Simulation summary

When HfRhGe in #189 (P = 6 GPa) is calculated with r²SCAN, the volume change is -2.855 %.
We ran PET-MAD-S 1.6 (machine-learned potential) on ordered Sn0.25Si0.75 in #42 (+1.8% shear, axes [100] and [001]) (remark: without LO-TO splitting) and found that its highest phonon wavenumber at q = 0 (without LO–TO splitting) is 463 cm-1.
When MgHfZr2 in Pmm2 (at 8 GPa) is calculated with MACE-MPA-0 (machine-learned potential), the atomic volume is 21 Å^3/atom.
When Fe2IrPdNi4 in #47 is calculated with PET-OMat-S (machine-learned potential), the frequency of the lowest Γ-point optical mode (negative values denote imaginary frequencies) is 112.9 cm-1.
When rock-salt GaN in #225 (-4.5% (001) biaxial strain, out-of-plane dimension fixed) is calculated with GFN1-xTB (tight binding), the energy relative to the unstrained structure is 44.98 meV atom⁻¹ and the average in-plane stress (tensile positive) is -16.45 GPa.
We ran revPBE+U on EuB6 in #221 and found that its magnetization M is 1.0 μ_B/atom. Experimentally, it has a net moment of 1 μB/atom.
When GaBNP in #156 (P = 1 GPa) is calculated with LDA, the density of states N(E) averaged over approximately EF ± 0.2 eV is 0.147 states/eV per atom.
When HfTa3Si4 in Pmm2 is calculated with LDA (remark: doubtful: it includes the strain energy of another functional's geometry), the ΔHf is -0.3 eV/atom.
We ran PBEsol on PtZn2 in #225 and found that its elastic stiffness c44 is 27.90 GPa, its Poisson's ratio (Hill) is 0.430, its longitudinal sound velocity vl (polycrystalline) is 3.726 km/s, its polycrystalline transverse sound velocity is 1.307 km/s and its Debye temperature (elastic) is 172.0 K.
We ran HSE06 on AgI in F-43m and found that its calculated band-gap energy is 2.5 eV. In experiments on it, the band gap is 2.8 eV (zincblende).
When ZrWC in #69 is calculated with PET-MAD-S 1.6 (machine-learned potential), the energy difference ΔE with respect to the Ima2 ordered configuration is -56.20 meV atom⁻¹.
When Ag3AuCu2Sn2 in #6 (biaxially strained by -1.5% in the (010) plane) is calculated with PET-MAD-S 1.6 (machine-learned potential), the atomic volume is 17 Å^3/atom.